First-principles data

formula, space group, system, theory, remark, result, experiment
Sr6SnPbO2, Fm-3m, -, r²SCAN, doubtful: the gap is so narrow that the bands may be crossed or inverted, theoretical smallest direct gap 0.033 eV, -
Al₂CuNi, P4mm, -, GGA-PBE, -, formation energy -0.33 eV per atom, -
CdI2-type MgI₂, P3̄m1, -, PBE+D3(BJ), -, hole mass (harmonic mean over directions) 0.682 m_e, -
fluorite-type SiO₂, -, -, GGA-PBEsol, -, density 4.214 g/cm³; mean distance to the nearest neighbour 1.974 Å; lattice constant a 4.558 Å; shortest distance from Si to another atom 1.974 Å, "SiO2 (amorphous, fused quartz): density 2200 kg/m³, or 2.2 g/cm³ (298 K)"
Hf3Zr3N4, C2/m, -3% uniaxial strain along [001], PET-OMAD-S (machine-learned potential), -, volume 13.7 Å³ per atom, -
B2 TiCu, Pm-3m, started as CsCl type, BLYP, doubtful: it includes the strain energy of another functional's geometry, formation energy -0.03 eV per atom, "TiCu (P4/nmm): formation enthalpy -19.2 kJ/mol (powder, high-temperature calorimetry)"
CuGaS2, P4/mmm, -, GGA-PBEsol, -, lattice constant a 3.530 Å; lattice constant c 4.910 Å; density 5.358 g/cm³; mean distance to the nearest neighbour 2.455 Å; shortest distance from Ga to its first shell of neighbours 2.455 Å; longest distance from Ga to its first shell of neighbours 2.496 Å, CuGaS2 (I-42d): density 4.45 g/cm³ (single crystal)
Pd₃CoGe₂, Amm2, -, GGA-PBE, -, formation energy -0.08 eV per atom, -
Sb2FeGaO6, R3, "-3% biaxial strain in the (0001) plane, other dimensions held", GGA-PBE, "doubtful: the k-points may have missed a band edge, or a crossing of bands", hole mass (harmonic mean over directions) 2.499 m_e, -
Hf3ZrO8, P-4m2, -, r²SCAN, doubtful: it includes the strain energy of another functional's geometry, formation energy -3.85 eV per atom, -
Co₃PtSiS₂, R3̄m, -, MACE-MPA-0 (machine-learned potential), -, lowest optical phonon at the zone centre (negative if imaginary) -113.1 cm⁻¹, -
AlCuS₂, P6₃/mmc, -, GGA-PBEsol, -, density 3.520 g/cm³; mean distance to the nearest neighbour 2.191 Å; lattice constant a 3.518 Å; lattice constant c 13.62 Å; mean distance from the Al site to its 6 nearest neighbours 2.402 Å, "AlCuS2 (chalcopyrite, I-42d): density 3.47 g/cm³"
TiSeTe, -, sheet, r²SCAN, -, density of states within about 0.2 eV of the Fermi level 0.315 states/eV per atom; mean in-plane Young's modulus of the sheet 53.79 N/m, -
TaYBa₂F₁₂, C222, uniaxial strain ε = -1% along [010], GGA-PBEsol, doubtful: the differences between the cells may be largely numerical noise or rounding, mean electron effective mass 6.36 electron masses, -
Al₂InScO₆, P3̄m1, -, GGA-PBEsol, -, bulk modulus 202 GPa, -
Nb₂TiHfSi₈, Imm2, -, GGA-PBEsol, -, lattice constant a 3.569 Å; lattice constant b 7.191 Å; lattice constant c 13.88 Å; density 5.936 g/cm³; mean distance to the nearest neighbour 2.514 Å, -